Calculated properties

Mg2AgGaS4 (I-42m), (100) surface, 11.4 Å film by PBEsol -> computed band gap 1.51 eV
AcScTeO6 (#149) by r2SCAN+rVV10 -> computed band gap 3.64 eV
Au2Ga5, (001) film, about 10 Å thick (on the ordered crystal's own axes), with Ag for the outermost Au by HSE06 -> computed band gap 0.00 eV
Cd2Ta2O7 (#12) by HSE06 -> computed band gap 4.81 eV [expt.: Cd2Ta2O7 (Fd-3m): band gap 3.35 eV]
RhCo2Pt (#119) by HSE06 -> computed band gap 0.00 eV
Mn3Ge (#194), (10-11) face, 9.0 Å slab by HISS -> computed band gap 0.00 eV [expt.: bulk Mn3Ge (phase not stated): band gap 0 eV (a metal, no gap)]
Sr2SnO2S2 (#12), (010) face, 5.7 Å slab by HSE06 -> computed band gap 2.53 eV
MgZn2O3 (#31), (010) face, 9.6 Å slab by LDA -> computed band gap 1.38 eV [expt.: MgZn2O3 (alloy, P63mc): band gap 3.99 eV (film, optical transmission)]
LaGa3 (#12), (001) face, 20.8 Å slab by HSE06 -> computed band gap 0.00 eV
ZrSe2 (#166), atomically thin sheet, 3-layer by r2SCAN+D3(BJ)-ATM -> computed band gap 0.68 eV [expt.: ZrSe2 (P-3m1): band gap 1.1 eV (film, doped, 1 layer, 300 K, ARPES)]
La4Hf2TiO12 (#148) by PBEsol -> computed band gap 2.97 eV
Sr2CuGe2O7 (#113) by PBEsol (remark: doubtful: the gap is so narrow that the bands may be crossed or inverted) -> computed band gap 0.04 eV